At the PET-OMAD-S (machine-learned potential) level, MgLiCuSnSe4 (I-4, #82) shows an energy of formation of -0.70 eV per atom.
According to DFT (PBEsol), Zn2PN3 (Cmc2_1, #36) (+2% [100] uniaxial strain) (remark: without LO-TO splitting) has a top optical phonon of 957 cm⁻¹.
At the HSE06 hybrid DFT level, Ca2PdPtGa4Sn2 (Amm2) shows an energy of formation of -0.66 eV per atom.
At the vdW-DF-cx level, CaCuIn2 (Cmcm, #63) shows a calculated band gap of 0.00 eV.
At the PET-OMat-S (machine-learned potential) level, CsNa2SbSe4 (I-42m) shows a shear modulus (Hill average) of 5.86 GPa, a Young's modulus (Hill average) of 15.65 GPa, an elastic constant C11 of 32.54 GPa, an elastic constant C12 of 15.66 GPa, an elastic constant C13 of 10.01 GPa and an elastic constant C33 of 16.76 GPa.
At the DFT (PBEsol) level, NaLiRaSnSe4 (I-4) (+1.2% uniaxial strain along [001]) shows a volume of 28.6 Å³ per atom.
According to DFT (PBEsol), Sc6Ga2O (Fm-3m, #225) (remark: doubtful: the average over energy may be far from the value at the Fermi level itself, and can even change the other way) has a density of states within about 0.2 eV of the Fermi level of 0.987 states/eV per atom.
At the LDA (VWN) level, NbCo5 (P-62m, #189) shows a density of states within about 0.2 eV of the Fermi level of 1.234 states/eV per atom, a spin polarisation near the Fermi level of -10.71 % and a largest spin moment on one atom of 0.857 μB.
According to DFT (PBEsol), Ta2IrPtCu2Al2 (P-4m2, #115) has a lowest optical phonon at the zone centre (negative if imaginary) of -28.53 cm⁻¹.
According to DFT-LDA, Mg3CuGa3Ge2 (P-62m) has a calculated band gap of 0.00 eV.
According to DFT-LDA, In4N3Sb (P3m1, #156) (lattice fixed to that of In4N3As) has a density of states within about 0.2 eV of the Fermi level of 0.240 states/eV per atom.
According to r2SCAN+SOC, NaLuRuH6 (F-43m, #216) has a mean electron mass of 0.65 electron masses.
According to r2SCAN meta-GGA, GaB3N4 (Pm) has a volume of 7.8 Å³ per atom.
At the PET-MAD-S 1.6 (machine-learned potential) level, ordered In0.25Al0.75Sb0.5P0.5 (P3m1, #156) (uniaxially strained by +1.5% along [1-100], zero transverse strain) shows a lowest optical phonon at the zone centre (negative if imaginary) of 42.90 cm⁻¹.
According to HSE06 hybrid DFT, ordered Hf1.5Zr0.5Ge0.5Si0.5 (C2, #5) has a calculated band gap of 0.00 eV.
According to DFT (PBEsol), K2MgC2O6 (R-3m, #166) has a volume of 12.0 Å³ per atom.
According to rVV10, GdAuSTe (R-3m, #166) has an energy of formation of -1.15 eV per atom.
At the r2SCAN meta-GGA level, YPdCd4 (F-43m, #216) shows a density of states within about 0.2 eV of the Fermi level of 0.621 states/eV per atom, a Drude plasma energy (mean over directions) of 3.587 eV and a resistivity times mean free path, ρλ (mean over directions) of 15.80 10⁻¹⁶ Ω m².
At the HSE06 hybrid DFT level, ordered Sr0.5Ca0.5Sb2 (P-1, #2) shows a volume of 30.8 Å³ per atom.
At the PET-OMAD-S (machine-learned potential) level, Ge5Si7 (P3m1, #156) shows a shear modulus (Hill average) of 46.27 GPa, a Young's modulus (Hill average) of 116.0 GPa, an elastic constant C11 of 148.0 GPa, an elastic constant C12 of 48.18 GPa, an elastic constant C13 of 39.74 GPa and an elastic constant C33 of 155.2 GPa.
At the r2SCAN meta-GGA level, B-V2O5 (C2/c) (+3% biaxial strain in the (010) plane) shows a calculated smallest direct gap of 1.793 eV. When unstrained V2O5 (Pmmn) is measured, the smallest direct gap is 2.3 eV (powder, diffuse reflectance).
According to HSE06 hybrid DFT, BaSnZnSb2 (Cmc21) (at 1 GPa) has a calculated band gap of 0.00 eV.
According to HSE06 hybrid DFT, rutile VO2 (P42/mnm) (at 5 GPa) (remark: without LO-TO splitting) has a top optical phonon of 842 cm⁻¹. Experimentally, VO2 (low-temperature phase, P21/c) at ambient pressure has a highest zone-centre phonon of 710 cm⁻¹ (infrared-active, E perpendicular to a_m, infrared spectroscopy).
At the PET-OMat-S (machine-learned potential) level, Ni4SiAs3 (P-6m2, #187) shows a lowest optical phonon at the zone centre (negative if imaginary) of 83.90 cm⁻¹.